Computed values

When CdAu3 (Fm-3m, No. 225) is calculated with LDA, the density of states within about 0.2 eV of the Fermi level is 0.280 states/eV per atom.
We ran PBE0@PBE on Ga2Mg4O7 (P63/mmc, No. 194) (under 8 GPa pressure) and found that its theoretical band gap is 5.17 eV.
When Ru2SnPb3O9 (P4/mmm, No. 123) is calculated with PET-OMat-S (machine-learned potential), the volume is 13.2 Å³ per atom.
We ran GGA-PBEsol on ordered ZrGe0.5Si0.5S (P-4m2, No. 115) (biaxially strained by -0.8% in the (001) plane) (remark: without LO-TO splitting) and found that its highest zone-center phonon is 336 cm⁻¹.
We ran GGA-PBE on VTaSi4 (Amm2) (on the lattice of TiTaSi4) and found that its theoretical band gap is 0.00 eV.
We ran rev-vdW-DF2 on WMoS2Te2 (Cm) (+0.75% biaxial strain in the (100) plane) and found that its hole mass (harmonic mean over directions) is 1.295 m_e, its energy relative to the unstrained cell is 1.217 meV/atom and its mean in-plane stress, positive in tension is 1.309 GPa.
When Mg2CdZnS4 (I-42m) (+2.4% biaxial strain in the (001) plane, other dimensions held) is calculated with LDA, the energy relative to the unstrained cell is 10.71 meV/atom and the mean in-plane stress, positive in tension is 3.109 GPa.
When Ge3Si (P3m1) (+2.4% biaxial strain in the (0001) plane, other dimensions held) is calculated with GGA-PBEsol (remark: without LO-TO splitting), the highest zone-center phonon is 377 cm⁻¹.
When SiZr2TiO8 (C2/m, No. 12) is calculated with GGA-PBEsol, the formation energy is -3.10 eV per atom.
We ran GGA-PBEsol on ordered PbS0.5Se0.5 (R-3m, No. 166) and found that its shear modulus (Hill average) is 31.41 GPa, its Young's modulus (Hill average) is 79.55 GPa, its elastic constant C11 is 96.72 GPa, its elastic constant C12 is 29.39 GPa and its elastic constant C13 is 44.24 GPa.
We ran LDA on Sn5MgO6 (P4mm) (-0.8% biaxial strain in the (001) plane) (remark: doubtful: the gap is so narrow that the bands may be inverted) and found that its hole mass (harmonic mean over directions) is 1.439 m_e.
When ordered Sn0.125Si0.875 (Pm, No. 6) is calculated with LDA, the shear modulus (Hill average) is 56.95 GPa and the Young's modulus (Hill average) is 140.3 GPa.
Experiment gives BaTiO3 (P4mm) a volume of 12.86 Å³/atom (diffraction). We ran LDA on tetragonal perovskite barium metatitanate and found that its volume is 12.4 Å³ per atom.
When InKCs2I6 (Fm-3m, No. 225) (biaxially strained by +2.4% in the (001) plane, cell otherwise fixed) is calculated with GGA-PBE, the electron effective mass is 0.32 electron masses.
When a 2D sheet of ordered In0.75Ga0.25Se0.75S0.25 (in-plane strain: +1.5%, biaxial) is calculated with LDA (remark: doubtful), the hole mass (harmonic mean over directions) is 2.565 m_e.
We ran MACE-MPA-0 (machine-learned potential) on Mo2CrN3 (P-3m1, No. 164) and found that its lowest optical phonon at the zone centre (negative if imaginary) is 84.08 cm⁻¹.
When spinel cadmium selenochromite (Fd-3m, No. 227) (+2% strain along the [111] axis, no transverse cell relaxation) is calculated with r²SCAN, the largest spin moment on one atom is 3.203 μB.
When ordered AlTe0.5Se0.25S0.25 (P3m1, No. 156) (biaxially strained by -3% in the (0001) plane) is calculated with r²SCAN+D4, the theoretical band gap is 0.97 eV.
When SnGeSi2O8 (P2/m) is calculated with HSE06@PBE, the theoretical smallest direct gap is 4.388 eV.
When InGaO3 (R3c) (+1% biaxial strain in the (10-10) plane) is calculated with GGA-PBEsol, the electron effective mass is 0.17 electron masses.
When Si2GeSn (P-4m2) (+0.5% biaxial strain in the (110) plane) is calculated with GGA-PBEsol (remark: doubtful: the gap is so narrow that the bands may be crossed or inverted), the theoretical band gap is 0.08 eV.
We ran MACE-MPA-0 (machine-learned potential) on a 2D sheet of W3S4Se2 (in-plane strain: +1.5%, biaxial) and found that its energy relative to the unstrained cell is 6.020 meV/atom and its mean in-plane stress, positive in tension is 2.060 N/m.
In experiments on PbBr2 (Pnma), the volume is 30.32 Å³/atom (diffraction). We ran rev-vdW-DF2 on plumbous bromide (P63mc, No. 186) and found that its volume is 35.4 Å³ per atom.
When unstrained SnSb (alloy, R-3m) is measured, the band gap is 0 eV (metallic, no gap). We ran GGA-PBEsol on rock-salt tin antimonide (biaxially strained by +2.4% in the (001) plane, cell otherwise fixed) and found that its theoretical band gap is 0.00 eV.